DFT results

Q: What does r²SCAN give for Mg2Cd2TeSe3 [C2]?
A: The cell volume per atom is 29.1 Å³ per atom.

Q: What does r2SCAN+rVV10 give for Bi2 In2 Sn1 [#12]?
A: The cell volume per atom is 29.1 Å³ per atom.

Task: estimate the r2SCAN+rVV10 result for Ba2 F2 Se3 Sn1 [#62].
Answer: cell volume per atom 25.3 Å³ per atom
In experiments on it, the volume is 25.42 Å³/atom (diffraction).

Q: What does r²SCAN give for Al1 Cr4 [#87] (no spin)?
A: The cell volume per atom is 11.8 Å³ per atom.

Q: What does r²SCAN give for Ga3 Sr2 [#71]?
A: The cell volume per atom is 26.1 Å³ per atom.

Q: What does r²SCAN give for Li1 Sc1 Sn1 [#129]?
A: The cell volume per atom is 21.4 Å³ per atom.

Q: What does r2SCAN+rVV10 give for cubic antiperovskite Ca3SnO?
A: The cell volume per atom is 22.1 Å³ per atom.
When it is measured, the volume is 22.59 Å³/atom (diffraction).

Task: estimate the r²SCAN result for strontium tetraborate [#31].
Answer: cell volume per atom 8.4 Å³ per atom
In experiments on it, the volume is 8.37 Å³/atom (diffraction).

Q: What does r²SCAN give for C4 Si1 Ti6 [#63]?
A: The cell volume per atom is 11.8 Å³ per atom.

Q: What does r²SCAN give for C38-type manganese aluminum germanide?
A: The cell volume per atom is 14.8 Å³ per atom.
Experimentally, MnAlGe (P4/nmm) has a volume of 15.15 Å³/atom (diffraction).

Q: What does r²SCAN give for SrSi2 [P4332]?
A: The cell volume per atom is 23.4 Å³ per atom.
Measurements on it find a volume of 23.26 Å³/atom (diffraction).

Q: What does r²SCAN give for B1 Rh3 [#62]?
A: The cell volume per atom is 11.9 Å³ per atom.

Q: What does r²SCAN give for Mo1 N6 Ti5 [#164]?
A: The cell volume per atom is 9.6 Å³ per atom.

Task: estimate the r²SCAN result for Al4 O7 Sn1 [#31].
Answer: cell volume per atom 13.5 Å³ per atom

Q: What does r²SCAN give for Ni1 Rh1 Sr2 [#11]?
A: The cell volume per atom is 26.6 Å³ per atom.

Q: What does r2SCAN+rVV10 give for FeNbTe3 [P21/m]?
A: The cell volume per atom is 26.8 Å³ per atom.

Task: estimate the r²SCAN result for Fe6 Ge2 Si1 [#189].
Answer: cell volume per atom 12.2 Å³ per atom

Task: estimate the r²SCAN result for H6 Mg1 Zr2 [#164].
Answer: cell volume per atom 9.0 Å³ per atom

Task: estimate the r2SCAN+rVV10 result for RbSrCl3 [Pm-3m].
Answer: cell volume per atom 35.2 Å³ per atom

Task: estimate the HSE06 result for sodium diselenide [#194].
Answer: cell volume per atom 25.7 Å³ per atom

Q: What does r²SCAN give for vanadium dioxide(B)?
A: The cell volume per atom is 11.3 Å³ per atom.
When VO2 (C2/m) is measured, the volume is 11.42 Å³/atom (diffraction).

Q: What does r2SCAN+rVV10 give for Ba1 P3 [#12]?
A: The cell volume per atom is 24.2 Å³ per atom.

Task: estimate the r²SCAN result for Ag1 Al1 S1 Se1 [#9].
Answer: cell volume per atom 22.8 Å³ per atom

Q: What does r²SCAN give for Co1 Cu1 Ge2 Hf2 [#26] (no spin)?
A: The cell volume per atom is 15.3 Å³ per atom.